When NiSb4Te7 (space group P-3m1) (at 4 GPa) is calculated with WC (remark: doubtful: the average over energy may be far from the value at the Fermi level itself, and can even change the other way), the density of states within about 0.4 eV of the Fermi level is 0.458 states/eV per atom.
We ran PBEsol on In5GaAs2Sb4 (space group #6) (remark: doubtful) and found that its density of states within about 0.4 eV of the Fermi level is 0.464 states/eV per atom.
When IrNi3Cu2 (space group #164) is calculated with PBEsol, the density of states within about 0.4 eV of the Fermi level is 1.285 states/eV per atom, the spin polarisation near the Fermi level is -15.69 %, the shear modulus (Hill average) is 94.00 GPa, the Young's modulus (Hill average) is 247.9 GPa, the elastic constant C11 is 392.3 GPa and the elastic constant C12 is 163.2 GPa.
We ran r2SCAN on CuPdAu7 (space group #149) and found that its density of states within about 0.4 eV of the Fermi level is 0.305 states/eV per atom.
When BaTa7O9 (space group #123) is calculated with r2SCAN, the density of states within about 0.4 eV of the Fermi level is 0.189 states/eV per atom, the shear modulus (Hill average) is 148.1 GPa, the Young's modulus (Hill average) is 367.3 GPa, the elastic constant C11 is 534.4 GPa, the elastic constant C12 is 106.9 GPa and the elastic constant C13 is 113.4 GPa.
We ran PBEsol on CaNi2O3 (space group #59) (fixed CaCu2O3 cell) and found that its density of states within about 0.4 eV of the Fermi level is 1.073 states/eV per atom, its spin polarisation near the Fermi level is -11.00 % and its largest spin moment on one atom is 0.108 μB.
When Hf2NbNi4Ge4 (space group Immm) is calculated with SOGGA11, the density of states within about 0.4 eV of the Fermi level is 0.506 states/eV per atom.
When diiron silicide (space group #123) (non-spin-polarized) is calculated with r2SCAN, the density of states within about 0.4 eV of the Fermi level is 1.022 states/eV per atom and the energy relative to the ferromagnetic start is 418.9 meV per Fe atom.
We ran rMS-RPBEl on URe2 (space group #194) and found that its density of states within about 0.4 eV of the Fermi level is 1.709 states/eV per atom.
When Au7In2Ga2 (space group #12) (under 15 GPa pressure) is calculated with r2SCAN, the density of states within about 0.4 eV of the Fermi level is 0.266 states/eV per atom.
We ran LDA on Ta4CoNi (space group Cmme) and found that its density of states within about 0.4 eV of the Fermi level is 0.934 states/eV per atom.
We ran GAM on SrLaCu2Ge12 (space group I4/mmm) (+0.5% biaxial strain in the (100) plane) and found that its density of states within about 0.4 eV of the Fermi level is 0.441 states/eV per atom.
When CrAu5 (space group #12) (uniaxial [001] strain of +2%) is calculated with r2SCAN, the density of states within about 0.4 eV of the Fermi level is 0.341 states/eV per atom and the largest spin moment on one atom is 3.903 μB.
We ran PBEsol on FePd2 (space group #62) and found that its density of states within about 0.4 eV of the Fermi level is 0.870 states/eV per atom, its spin polarisation near the Fermi level is -57.36 % and its largest spin moment on one atom is 3.096 μB.
When PtMn (space group #123) is calculated with LDA (remark: doubtful: the run may have ended in a false, metastable or unconverged electronic or spin state), the density of states within about 0.4 eV of the Fermi level is 0.770 states/eV per atom and the largest spin moment on one atom is 3.214 μB. Measurements on it find an ordered moment of 4.3 μB (powder, for Mn, 295 K, neutron diffraction).
When C2H4Sb4 (space group #14) (+2% (010) biaxial strain, out-of-plane dimension fixed) is calculated with rVV10, the density of states within about 0.4 eV of the Fermi level is 0.183 states/eV per atom, the energy relative to the unstrained cell is 2.706 meV/atom and the mean in-plane stress, positive in tension is 1.106 GPa.
When LaCo12B6 (space group #166) is calculated with PBEsol, the density of states within about 0.4 eV of the Fermi level is 0.869 states/eV per atom, the spin polarisation near the Fermi level is -18.35 %, the shear modulus (Hill average) is 134.4 GPa, the Young's modulus (Hill average) is 338.6 GPa, the elastic constant C11 is 416.4 GPa and the elastic constant C12 is 156.5 GPa.
When Fe5Ge3 (space group #140) is calculated with BEEF-vdW, the density of states within about 0.4 eV of the Fermi level is 0.885 states/eV per atom, the spin polarisation near the Fermi level is -51.82 % and the largest spin moment on one atom is 2.137 μB. As measured, Fe5Ge3 (B8_2, P63/mmc) has an ordered moment of 1.3 μB (for Fe, 0 K, 2a site).
We ran PBEsol on Y4IrTe3 (space group #139) and found that its density of states within about 0.4 eV of the Fermi level is 0.739 states/eV per atom and its energy relative to the Cmmm order is 167.7 meV/atom.
When Y8Te3 (space group #166) (under 8 GPa pressure) is calculated with mBEEF, the density of states within about 0.4 eV of the Fermi level is 0.948 states/eV per atom.
We ran LDA on Ge3Sc2Se3Te3 (space group #160) and found that its density of states within about 0.4 eV of the Fermi level is 0.226 states/eV per atom.
We ran TM on MgHfPtZn (space group #111) and found that its density of states within about 0.4 eV of the Fermi level is 0.390 states/eV per atom.
We ran r2SCAN on Ni4AuAgIn6 (space group P2/m) and found that its density of states within about 0.4 eV of the Fermi level is 0.442 states/eV per atom.
When NbPt3S8 (space group #164) ((0001) biaxial strain, ε = +2.4%) is calculated with r²SCAN+rVV10, the density of states within about 0.4 eV of the Fermi level is 0.217 states/eV per atom.